Simulation summary

crystal  space group  case  theory  remark  result  measured
Ag<sub>3</sub>Cu<sub>2</sub>NiPb<sub>2</sub>  Amm2, #38  -  PBEsol  -  formation energy 0.19 eV per atom  -
matlockite-type SrFCl  P4/nmm  -1.2% biaxial strain in the (001) plane  PBEsol  -  lowest optical phonon at the zone centre (negative if imaginary) 105.0 cm⁻¹; mean electronic relative permittivity 3.007; long-wavelength refractive index (mean over directions) 1.734; birefringence (extraordinary less ordinary index) -0.021  unstrained SrFCl (P4/nmm): electronic permittivity 2.71 (in the basal plane), refractive index 1.627 (at 589 nm, least principal value)
Pb<sub>2</sub>SrTi<sub>3</sub>O<sub>9</sub>  Amm2, #38  -  PBEsol  -  calculated band gap 1.98 eV  -
CrMoO6  -  sheet, -0.5% biaxial strain in its plane  rSCAN  -  hole mass (harmonic mean over directions) 1.135 m_e  -
LiInO2  I41/amd  +2.4% biaxial strain in the (001) plane  SCAN  -  mean electron effective mass 0.32 electron masses  -
wurtzite GaP  -  -  r²SCAN  -  volume 20.6 Å³ per atom  GaP (F-43m): volume 20.24 Å³/atom (diffraction)
TiW3Al2C2  P-3m1  P-3m1 order with 17% unlike pairs  MACE-MPA-0 (machine-learned potential)  -  bulk modulus 213 GPa  -
GeBi<sub>3</sub>InSe<sub>7</sub>  P3m1, #156  -  rVV10  -  hole mass (harmonic mean over directions) 0.384 m_e  -
InScO3  R3c  at 5 GPa  PBEsol  -  mean electron effective mass 0.40 electron masses  -
PbCdSeTe  R3m, #160  +1.5% uniaxial deformation along [11-20]  LDA  -  energy relative to the unstrained cell 1.135 meV/atom; uniaxial stress, positive in tension 0.900 GPa  -
Ba<sub>2</sub>ZrTiO<sub>6</sub>  Fm-3m, #225  +1% uniaxial deformation along [001]  HSE06  -  calculated band gap 3.82 eV  unstrained Ba2ZrTiO6 (alloy, Pm-3m): band gap 3.3 eV (diffuse reflectance)
Tb<sub>2</sub>Co<sub>7</sub>B<sub>3</sub>  P6/mmm, #191  -  PBE  -  formation energy -0.40 eV per atom  -
epsilon-InSe  P-6m2, #187  -1.6% equibiaxial strain in (0001)  HSE06@PBE  -  calculated smallest direct gap 1.210 eV  unstrained InSe (P-6m2): band gap 1.31 eV (4 K, near-band-edge photoluminescence peak)
ReMo3S8  Pmm2  under biaxial strain of -2% in the (010) plane  PBE+D3(BJ)  -  longest distance from Mo to its first shell of neighbours 2.424 Å; strain normal to the (010) plane 0.895 %  -
AgCuN  P6<sub>3</sub>/mmc, #194  starting from the P63/mmc structure  PBEsol  -  lattice constant a 3.241 Å; lattice constant c 8.235 Å; density 8.218 g/cm³; mean distance to the nearest neighbour 2.175 Å; shortest distance from Ag to another atom 2.782 Å  -
K<sub>2</sub>Ge<sub>2</sub>CS  P3m1, #156  same cell size and shape as K<sub>2</sub>Sn<sub>2</sub>CS  LDA  -  density of states within about 0.2 eV of the Fermi level 0.643 states/eV per atom  -
ZrVTi<sub>2</sub>Si<sub>4</sub>  Pmmm, #47  -  PBEsol  -  formation energy -0.51 eV per atom  -
Mg<sub>2</sub>MoAs<sub>2</sub>F  P-6m2, #187  -  PBEsol  -  volume 18.4 Å³ per atom  -
La2ScAlO6  P4/mmm  -  LDA  -  calculated band gap 2.69 eV  -
ordered Ge<sub>1.5</sub>Si<sub>1.5</sub>N<sub>4</sub>  Pm, #6  -2.25% uniaxial deformation along [010]  PBEsol  -  lattice constant a 7.853 Å; lattice constant b 2.925 Å; lattice constant c 7.875 Å; density 4.378 g/cm³; mean distance to the nearest neighbour 1.755 Å; shortest distance from Si to its first shell of neighbours 1.723 Å  -
Sc<sub>2</sub>RuFeO<sub>6</sub>  C2/m, #12  -  HSE06  -  largest spin moment on one atom 4.047 μB  -
SiO2  P1  +0.5% biaxial strain in the (001) plane  HSE06@PBE  -  calculated smallest direct gap 7.476 eV  unstrained SiO2 (P42/mnm): optical gap 8.75 eV (single crystal, 290 K, optical absorption threshold)
ordered Sc<sub>0.5</sub>In<sub>0.5</sub>N  R-3m, #166  -  PBEsol  -  formation energy -0.95 eV per atom  -
AlTiO3  R3c  under uniaxial strain of +3% in the [1-100] direction  PBEsol  -  net magnetic moment 0.20 μB per atom  -
Sr<sub>2</sub>TiSnO<sub>6</sub>  P4/mmm, #123  -  optB88-vdW  -  volume 13.1 Å³ per atom  -
LiIn<sub>3</sub>  Pm-3m, #221  -  PBEsol  without LO-TO splitting  highest zone-center phonon frequency 258 cm⁻¹  -
pyrite-type PtP<sub>2</sub>  -  -  PBE  -  bulk modulus 177 GPa  -
rhombohedral LaAlO<sub>3</sub>  R-3c, #167  -  PBEsol  -  lowest optical phonon at the zone centre (negative if imaginary) 25.08 cm⁻¹; mean electronic relative permittivity 4.755  electronic permittivity 4.51 (perovskite, single crystal, FTIR reflectivity with factorized TO-LO fit)
GaInN2  P3m1  -  r²SCAN  -  calculated smallest direct gap 0.540 eV  In0.5Ga0.5N (alloy, wurtzite, P63mc): band gap 1.75 eV (film, 295 K, optical absorption)
InLiO  P4<sub>2</sub>22, #93  pressure: 4 GPa  SevenNet-0 (machine-learned potential)  doubtful: it relaxed to a cell whose proportions differ from the given one's by over 8%  volume 15.6 Å³ per atom  -
Pb3Cr2O7  Cmc21  -  PBE+U  -  lattice constant a 23.77 Å; lattice constant b 5.357 Å; lattice constant c 5.433 Å  -
LiMnZr<sub>2</sub>F<sub>11</sub>  C2/m, #12  -  PBE+U  -  volume 14.5 Å³ per atom  -